Calculated properties

| Compound | Space group | System | Method | Remark | Volume [Å³/atom] | measured |
|---|---|---|---|---|---|---|
| As2Ga7P5 | I-4m2 | - | MACE-MPA-0+D3(BJ) (machine-learned potential) | - | 21.0 | - |
| AcAgO6Se | P312 | - | r2SCAN | - | 14.1 | - |
| SnTi3 | Pm-3m | (110) plane strained biaxially by -1.2% | rev-vdW-DF2 | - | 17.4 | - |
| AgGa4Ni | P4/mmm | uniaxial strain ε = -2% along [001] | PBEsol | - | 16.6 | - |
| CdCu2GeS3Se | Cm | ordered Cm structure with 67% unlike-atom pairs | PBEsol | - | 20.1 | - |
| cubic perovskite barium zirconate | - | (110) plane strained biaxially by -1% | PBEsol | - | 14.4 | unstrained BaZrO3 (Pm-3m): volume = 14.73 Å³/atom (diffraction) |
| Au3Mg4 | I4/mmm | - | PBEsol | - | 18.2 | - |
| γ-titanium aluminide | - | - | LDA | - | 15.3 | - |
| As4Ga8PSb3 | R3m | - | PBEsol | - | 24.5 | - |
| As2Ge3Sb | C2/m | (001) plane strained biaxially by -1.5% | optPBE-vdW | - | 25.8 | - |
| BaCo2Ge | P6_3/mmc | - | LDA | doubtful | 19.3 | - |
| ZrNbSe2Te2 | P3m1 | - | r²SCAN+rVV10 | - | 26.2 | - |
| PtS4Zr | P-1 | - | rVV10 | - | 21.6 | - |
| Cu3SbTe4 | I-42m | - | SOGGA | - | 26.8 | - |
| I2La2Sn | R-3m | - | r²SCAN+D3(BJ) | - | 40.4 | - |
| Co4CuPt5 | P4/mmm | (001) plane strained biaxially by +2% | PBEsol | - | 13.2 | - |
| Be2Cd3Se4Te | R3m | - | PET-OMAD-S+D3(BJ) (machine-learned potential) | - | 23.6 | - |
| AlRhU | P-62m | uniaxial strain ε = +2.25% along [0001] | r2SCAN | - | 18.8 | unstrained AlRhU (P-62m): volume = 18.79 Å³/atom (diffraction) |
| 6H hexagonal perovskite Ba3O9SrTa2 | - | - | optPBE-vdW | - | 16.9 | volume = 16.35 Å³/atom (diffraction) |
| C3H8ClNO4 | P2_1/c | - | SCAN+rVV10 | - | 8.6 | volume = 9.71 Å³/atom (293 K, diffraction) |
| Ag3KO6Rb2 | P2/m | - | r2SCAN | - | 16.8 | - |
| Mn2TiV6 | C2/m | - | HISS | - | 12.6 | - |
| S8TaTiZr2 | P-3m1 | - | rev-vdW-DF2 | - | 20.6 | - |
| Au2Bi2In | P2_1/m | (100) plane strained biaxially by +1.6% | SevenNet-0 (machine-learned potential) | doubtful: it relaxed to a cell whose proportions differ from the given one's by over 8% | 27.1 | - |
| C34H28N4 | C2/m | 6 GPa | rVV10 | - | 7.7 | C34H28N4 (C2/m) at ambient pressure: volume = 10.25 Å³/atom (296 K, diffraction) |
| TiMo3S6Te2 | P3m1 | - | r²SCAN+D3(BJ) | - | 19.8 | - |
| Hf2Ni3Si4 | P-3m1 | - | OFR2 | - | 15.0 | - |
| Co3Fe2Ni2Pt | Cmmm | - | r2SCAN | - | 11.7 | - |
| Cs4PRb2Sb | P-6m2 | - | PBEsol | - | 46.5 | - |
| FeIn5Mn4 | P4/mmm | - | SevenNet-l3i5 (machine-learned potential) | doubtful: it relaxed to a cell whose proportions differ from the given one's by over 8% | 17.8 | - |
| Hf3P4Ta | P3m1 | - | BEEF-vdW | - | 17.6 | - |
| C20F14N4 | P-1 | 3 GPa | rVV10 | - | 10.6 | - |